Simulation summary

With SevenNet-0 (machine-learned potential), we obtain for Sb2POCl [P4/nmm] a V/N of 22.2 Å3/atom.

Calculations on GeCSi₆ [Cm] with DFT (PBE) yield a V/N of 18.2 Å3/atom.

Calculations on Al₄BiLa₃O₁₂ [Im-3m] with MACE-MPA-0 (machine-learned potential) yield a V/N of 11.1 Å3/atom.

Calculations on MoSeTe [R3m] with SevenNet-0+D3(BJ) (machine-learned potential) yield a V/N of 22.3 Å3/atom.

With PET-MAD-S 1.6 (machine-learned potential), we obtain for hcp thallium a V/N of 30.1 Å3/atom. Experimentally, it has a volume of 28.57 Å³/atom (297 K, diffraction).

With PET-OMat-S (machine-learned potential), we obtain for In₃Cd₃Mg₂ [P1] (remark: doubtful) a V/N of 23.9 Å3/atom.

With DFT (PBEsol), we obtain for Al₃Ga₂In₃N₈ [Cm] a V/N of 12.5 Å3/atom.

Calculations on GaSb (gallium antimonide) with DFT (PBEsol) yield a V/N of 28.6 Å3/atom.